First-principles data

1. ordered Mg₀.₂₅Zn₀.₇₅O (Cm, no. 8): DFT-r2SCAN calculated E_gap 1.82 eV; vs lab value: Mg0.25Zn0.75O (alloy, P63mc): band gap 3.83 eV (film, optical absorption)
2. Cu4MnSe4 (P-43m): DFT-r2SCAN cell volume per atom 19.8 Å³ per atom